Calculated properties

We ran DD-RSH-CAM on AlPS2Se2 [P1] and found that its calculated band gap Eg is 3.30 eV. When InSbS3 [Cmc21] (-2.4% uniaxial strain along [010]) is calculated with HSE06+D3(BJ), the calculated direct gap Eg,dir is 1.747 eV, the strain energy per atom is 2.214 meV/atom and the uniaxial stress (+ tensile, − compressive) is -1.369 GPa. When SrCO3 [R3m] is calculated with BEEF-vdW, the lowest q = 0 optical phonon frequency ν_opt (minus sign if imaginary) is 57.33 cm^-1. We ran rVV10 on IrAuSn4 [P4/mmm] and found that its average volume per atom is 24.8 Å³/atom. We ran HSE06 on BaHBrCl [Pm] (-0.5% biaxial strain in the (001) plane) and found that its calculated direct gap Eg,dir is 6.381 eV. When ordered Mg0.5Cd0.25Zn0.25Te [P-4m2] (+3% biaxial strain in the (110) plane, other dimensions held) is calculated with PBEsol, the lowest q = 0 optical phonon frequency ν_opt (minus sign if imaginary) is 36.63 cm^-1. When Bi2O2Te [I4/mmm] is calculated with WC, the calculated band gap Eg is 0.00 eV. As measured, YGe (Cmcm) has a = 4.262, b = 10.694, c = 3.941 Å (powder, diffraction, on the paper's own axes). We ran r2SCAN on CrB-type YGe [Cmcm] (-1.2% uniaxial strain along [100]) and found that its a is 4.229 Å, its lattice parameter b is 10.75 Å, its lattice constant c is 3.981 Å, its density ρ is 5.926 g cm⁻³, its mean NN distance is 2.830 Å and its shortest Ge–neighbor distance in the first coordination shell is 2.700 Å. We ran r²SCAN+D3(BJ) on TiTeS2 [Pmn21] and found that its ω_max(Γ) of the simulation cell is 374.9 cm^-1 and its TiS3–TiTe3 mixing energy (P21/m endmembers as reference) is -12.51 meV/atom. When Sn5Te [C2/m] is calculated with r2SCAN, the density of states N(E) averaged over approximately EF ± 0.2 eV is 0.464 states/eV per atom. When GaNbO4 [P2/c] is calculated with PBEsol, the Debye temperature from elastic constants is 554.8 K. We ran PET-OMAD-S (machine-learned potential) on FeB-type TiSi and found that its bulk modulus is 145 GPa. When Pb3Si2 [R-3m] is calculated with PET-OMat-S (machine-learned potential), the E_form is 0.40 eV per atom. We ran PBEsol on BaSrCuAg [F-43m] (remark: without LO-TO splitting) and found that its highest Γ-point phonon frequency is 107 cm^-1. When HfAgGe [P-6m2] is calculated with PBEsol+SOC, the average volume per atom is 17.4 Å³/atom. We ran TM on TaNiCo2Cu2 [Imm2] and found that its average volume per atom is 11.9 Å³/atom. In the lab, unstrained La2CuO4 (Cmce) shows a volume of 13.63 Å³/atom (diffraction). We ran r2SCAN on T′-phase La2CuO4 (-2% biaxial strain in the (001) plane) and found that its average volume per atom is 14.0 Å³/atom. When V7Ge [Pm-3] is calculated with PBEsol, the bulk resistivity at room temperature is 95.8 micro-ohm cm. Measurements on TiAu (Pmma) find an ordered moment of 0.15 μB (for Ti, at 2 K, by neutron diffraction, on a polycrystal). When B19 TiAu [Pmma] is calculated with PBEsol, the density of states N(E) averaged over approximately EF ± 0.2 eV is 0.975 states/eV per atom, the ⟨vF⟩ is 3.153 10⁵ m/s, the spin polarization near EF is 7.69 % and the largest single-site spin moment (m_max) is 0.452 Bohr magnetons. As measured, TiS2 (P-3m1) has a band gap of 0.3 eV (give or take 0.1, an indirect gap, at an unstated temperature, by angle-resolved photoemission, on a nearly stoichiometric sample). We ran r²SCAN+D3(BJ) on TiS2 [P63mc] (+2.4% biaxial strain in the (0001) plane, other dimensions held) and found that its calculated band gap Eg is 0.47 eV. We ran vdW-DF-cx on CsZnAs [P63/mmc] and found that its CBM effective mass is 0.05 m_e. When TiRh7 [Fm-3m] is calculated with vdW-DF3-opt1, the average volume per atom is 13.7 Å³/atom. We ran optB88-vdW on V3WGa2C2 [P3m1] (remark: doubtful: it includes the strain energy of another functional's geometry) and found that its E_form is -0.42 eV per atom. We ran PBEsol on ordered In0.25Al0.75P [P-4m2] (at 2 GPa) (remark: without LO-TO splitting) and found that its highest Γ-point phonon frequency is 461 cm^-1.